[MACE-MPA-0+D3(BJ) (machine-learned potential)] rhombohedral TiNiCl6 [No. 146]: volume = 22.9 Å³ per atom
[LDA] antifluorite Mg2Ge: volume = 21.1 Å³ per atom
[r²SCAN] orthorhombic PbTlI3 [No. 63]: volume = 42.2 Å³ per atom; vs measured: volume 40.81 Å³/atom (diffraction)
[r²SCAN] monoclinic AlGaS3 [No. 12]: volume = 18.9 Å³ per atom